Q: What does DFT (PBEsol) give for the (11-20) face of wurtzite SiGe (5.9 Å film, hydrogen-capped)?
A: The surface energy relative to the bulk and H2 molecules is 0.264 J/m².

Q: What does DFT (PBEsol) give for the (10-10) surface of LiAuSn2 in P-3m1 (15.0 Å film) (remark: doubtful)?
A: The work function is 3.92 eV.

Q: What does optB88-vdW give for Ti2Cl3IBr2 in Pm?
A: The largest spin moment on one atom is 0.000 μB and the energy of mixing from Ti2Cl3I3 and Ti2Cl3Br3 in the Pm structure is 1.777 meV/atom.

Q: What does DFT (PBEsol) give for α-cesium lead bromide?
A: The volume is 40.5 Å³/atom.
When it is measured, the volume is 40.45 Å³/atom (diffraction).